HfSnSeS3, sheet, +1.6% uniaxial strain in its plane, at right angles to a shortest lattice vector, other dimensions held
functional: DFT (PBE)
remark: doubtful: the gap is so narrow that the bands may be inverted
hole effective mass m_h* harmonically averaged over directions: 0.328 m_e

beta-CuCl, uniaxial strain ∥ [1-100]: +0.8%
functional: GFN1-xTB (tight binding)
hole effective mass m_h* harmonically averaged over directions: 2.678 m_e
strain energy: 0.147 meV/atom
uniaxial stress (tension positive): 0.288 GPa
measured: unstrained CuCl (F-43m): hole mass 2 m_e (experimental value from a literature table)

CrCl2 (Pnn2, no. 34), (001) in-plane biaxial strain of -2.4%, no out-of-plane cell relaxation
functional: DFT (PBEsol)
hole effective mass m_h* harmonically averaged over directions: 3.911 m_e
largest on-site spin moment: 3.224 Bohr magnetons
strain energy: 2.889 meV/atom
mean in-plane stress (negative in compression): -0.964 GPa
measured: unstrained CrCl2 (distorted rutile, Pnnm): ordered moment 3.86 μB (for Cr)

ordered Sc0.875In0.125N (C2/m, no. 12), under uniaxial strain of +2.25% in the [010] direction, other dimensions fixed
functional: DFT (LDA)
hole effective mass m_h* harmonically averaged over directions: 0.382 m_e

ZnSiN2 (R3m, no. 160)
functional: PBE+D3(BJ)
hole effective mass m_h* harmonically averaged over directions: 0.581 m_e

LuH3O3 (P6_3, no. 173)
functional: DFT (PBE)
hole effective mass m_h* harmonically averaged over directions: 1.089 m_e

Sb2Se3 (Pnma, no. 62), uniaxial strain ∥ [010]: +1.5%
functional: PBEsol+D3(BJ)
hole effective mass m_h* harmonically averaged over directions: 0.384 m_e

B2NP (P3m1, no. 156)
functional: DFT (r2SCAN)
hole effective mass m_h* harmonically averaged over directions: 0.309 m_e

InGa2N3 (R3, no. 146)
functional: mBJ
hole effective mass m_h* harmonically averaged over directions: 0.526 m_e

21R-SiC (R3m), +1.6% biaxial strain in the (10-10) plane
functional: DFT (PBEsol)
hole effective mass m_h* harmonically averaged over directions: 0.628 m_e
strain energy: 8.722 meV/atom
mean in-plane stress (negative in compression): 8.298 GPa
measured: unstrained SiC (4H, P63mc): hole mass 1 m_e (density-of-states)

ordered Ba0.5Sr0.5ZrO3 (Pmm2, no. 25)
functional: DFT (PBEsol)
remark: doubtful
hole effective mass m_h* harmonically averaged over directions: 1.311 m_e

W4S3Se5 (P3m1), +1.5% uniaxial strain along [0001]
functional: DFT (LDA)
hole effective mass m_h* harmonically averaged over directions: 0.743 m_e

Sc2PbTe4 (Pnma, no. 62)
functional: DFT (PBE)
hole effective mass m_h* harmonically averaged over directions: 0.363 m_e

ordered In0.5Ga0.5Te, 2D form
functional: PBE+SOC
remark: doubtful
hole effective mass m_h* harmonically averaged over directions: 0.188 m_e

ordered In0.5Ga0.5P (P-4m2, no. 115), keeping the InAlP2 lattice
functional: WC
hole effective mass m_h* harmonically averaged over directions: 0.158 m_e

ZrSe2 (P4_2/nmc, no. 137)
functional: DFT (PBE)
hole effective mass m_h* harmonically averaged over directions: 0.273 m_e